* Bi$_2$TaSbO$_8$ [#8], biaxial ε$_∥$ = +1.5%, (010) plane: DFT (PBEsol) computed minimum direct band gap 3.177 eV
* Sc$_2$AsPO$_8$ [#119], biaxial ε$_∥$ = -1.5%, (001) plane: mBJ computed minimum direct band gap 5.705 eV
* ordered Al$_{0.75}$In$_{0.25}$N [#8], +0.75% [010] uniaxial strain: vdW-DF-C09 computed minimum direct band gap 2.424 eV
* ordered CuIn$_{0.5}$Al$_{0.5}$O$_2$ [#164]: GW (G0W0 from PBE) computed minimum direct band gap 2.603 eV
* Ga$_2$AlBN$_4$ [#8], under 4.5 GPa pressure: DFT (PBE) computed minimum direct band gap 1.909 eV
* K2Te3 [Pnma], +3.6% shear strain between [010] and [001]: PBE+D3(BJ) computed minimum direct band gap 0.729 eV
* BaAl$_2$SnO$_6$ [#155]: HSE06@PBE computed minimum direct band gap 1.822 eV
* Sc$_2$LuAlO$_6$ [#187]: HSE06 hybrid DFT computed minimum direct band gap 5.298 eV
* TiO2 [P6222], +4.5% shear strain between [1-100] and [11-20]: GFN1-xTB (tight binding) computed minimum direct band gap 3.182 eV; vs observed: unstrained TiO2 (anatase, I41/amd): smallest direct gap = 3.98 eV (experiment quoted from earlier work)
* Rb$_2$Cu$_2$Ti$_2$PN$_3$ [#42]: r2SCAN0 computed minimum direct band gap 2.505 eV
* anti-CdCl2-type cesium monoxide: mBJ computed minimum direct band gap 3.337 eV; vs observed: smallest direct gap = 2.2 eV (powder, 4.2 K, optical absorption)
* Sr$_2$HfPbO$_6$ [#83]: r2SCANh computed minimum direct band gap 2.666 eV
* GeCSe4 [Cc]: PW91 computed minimum direct band gap 1.093 eV
* Zr2S3Se [P3m1], on the lattice of Sn2S3Se: PBE+rVV10L computed minimum direct band gap 1.047 eV
* Cd4SSe2Te [P3m1]: PBE0 computed minimum direct band gap 1.607 eV
* InGa$_5$Te$_6$ [#8]: HSE06@PBE computed minimum direct band gap 1.147 eV
* Sc$_2$AlN$_3$ [#164]: HSE06 hybrid DFT computed minimum direct band gap 3.082 eV
* SrAl$_2$HfO$_6$ [#123], at the lattice parameters of BaAl$_2$HfO$_6$: r2SCAN+rVV10 computed minimum direct band gap 3.135 eV
* Au$_2$P$_3$ [#12]: HSE06 hybrid DFT (remark: doubtful: the gap is so narrow that the bands may be crossed or inverted) computed minimum direct band gap 0.554 eV
* rutile germanium oxide, under 4.5 GPa pressure: GW (G0W0 from PBE) computed minimum direct band gap 3.328 eV; vs observed: GeO2 (rutile, P42/mnm) at ambient pressure: optical gap = 5.35 eV (direct-allowed transition)
* In5GaN6 [P3m1], -1% uniaxial strain along [0001]: HSE06 hybrid DFT computed minimum direct band gap 0.783 eV
* 2H-AuAlO$_2$: DFT (PBEsol) computed minimum direct band gap 1.751 eV
* HfSnO$_4$ [#65], -1.2% [001] uniaxial strain: GW (G0W0 from PBE) computed minimum direct band gap 4.070 eV
* RbLuSbI [#160], under 4 GPa pressure: HSE06@PBE computed minimum direct band gap 1.873 eV